DFT results

Within r2SCAN+D3(BJ), PtS2 [P6_3mc] (+1.6% biaxial strain in the (0001) plane, other dimensions held) is found to have a nearest-neighbor distance averaged over all atoms of 2.399 Å, a min. S–1NN distance of 2.398 Å and a maximum first-shell S–neighbour separation r_max of 2.400 Å.
TaRh [P4/mmm] was studied in LDA, where its volume per atom equals 15.1 A^3/atom.
Ti3Cu [Pm-3n] was studied in HSE06, where its bulk modulus B0 equals 130 GPa.
CaPtGeH [P4/nmm] was studied in HSE06, where its mean density of states in a window of roughly ±0.2 eV centred on EF equals 0.344 states/eV per atom.
Ga3La2Ca [P4/mmm] (+1.2% uniaxial strain along [001]) was studied in PBEsol, where its volume per atom equals 24.9 A^3/atom.
TaSi2C3 [P3m1] (+1% uniaxial strain along [0001]) was studied in LDA+SOC, where its mean density of states in a window of roughly ±0.2 eV centred on EF equals 0.427 states/eV per atom.
SnMgSe2 [R-3m] was studied in WC, where its calculated E_gap equals 0.30 eV.
Within MS2, wurtzite BP is found to have a total energy per atom referenced to the zinc-blende (B3) structure of 14.14 meV per atom.
SnTi5 [Cmmm] was studied in r2SCAN+D3(BJ), where its formation enthalpy equals -0.23 eV atom⁻¹.
Within HSE06, AlTiIrW [F-43m] (on the lattice of NbIrTiAl) is found to have a minimum optical phonon frequency ω_min at the Γ point (imaginary modes negative) of 89.10 cm⁻¹.
ZrV2O4 [Imma] was studied in HSE06, where its formation enthalpy equals -2.93 eV atom⁻¹.
SnSiO4 [Cmmm] (+3% shear strain between [001] and [010]) was studied in r2SCAN (remark: without LO-TO splitting), where its ω_max(Γ) equals 860 cm⁻¹.
AuK5O2Te [P4/mmm] was studied in r2SCAN, where its formation enthalpy equals -1.21 eV atom⁻¹.
Within r2SCAN, Ga2At3 [I4_1/amd] (+1.5% biaxial strain in the (110) plane, other dimensions held) is found to have a nearest-neighbor distance averaged over all atoms of 3.380 Å, a min. At–1NN distance of 3.362 Å and a maximum first-shell At–neighbour separation r_max of 3.532 Å.
Within PBEsol, CsIO3 [Pmn2_1] is found to have a volume per atom of 19.5 A^3/atom. Measurements on CsIO3 (R3m) find a volume of 20.37 Å³/atom (296 K, diffraction).
Ba2ZrMnO6 [Fm-3m] was studied in PBEsol (remark: not the ground state; doubtful), where its electron effective mass m* equals 0.82 m0.
Within PBEsol, Al4N2PAs [R3m] is found to have a minimum optical phonon frequency ω_min at the Γ point (imaginary modes negative) of 66.97 cm⁻¹.
Within r2SCAN, Ag3Au2Zn [P4/mmm] (on the lattice of Mg3Au2Zn) is found to have a ρ0 × λ (∥ c) of 10.22 10⁻¹⁶ Ω m².
GeSi3 [Pmma] was studied in CAM-B3LYP, where its calculated E_gap equals 3.76 eV.
Nb2Sc5O12 [C2/m] (-1.5% biaxial strain in the (100) plane) was studied in PBEsol, where its calculated E_gap equals 0.00 eV.
Within PET-MAD-S 1.6 (machine-learned potential), PdBaTe [P-6m2] is found to have a C44 of 23.65 GPa, a Poisson's ratio (Voigt–Reuss–Hill average) of 0.299, a longitudinal acoustic velocity (polycrystalline average) of 3.676 km s⁻¹, a transverse acoustic velocity vT in polycrystalline form of 1.968 km s⁻¹ and a ΘD (elastic) of 211.7 K.
AuKF4 [I4/mcm] was studied in HSE06 (remark: without LO-TO splitting), where its ω_max(Γ) equals 597 cm⁻¹.
Within PET-OMat-S (machine-learned potential), Ni3IrHf2 [R-3m] is found to have a C44 of 84.02 GPa, a Poisson's ratio (Voigt–Reuss–Hill average) of 0.320, a longitudinal acoustic velocity (polycrystalline average) of 4.732 km s⁻¹, a transverse acoustic velocity vT in polycrystalline form of 2.434 km s⁻¹ and a ΘD (elastic) of 332.8 K.
Within r2SCAN, Ga2RhMg3 [Immm] (-2% uniaxial strain along [100]) is found to have a minimum optical phonon frequency ω_min at the Γ point (imaginary modes negative) of 77.03 cm⁻¹.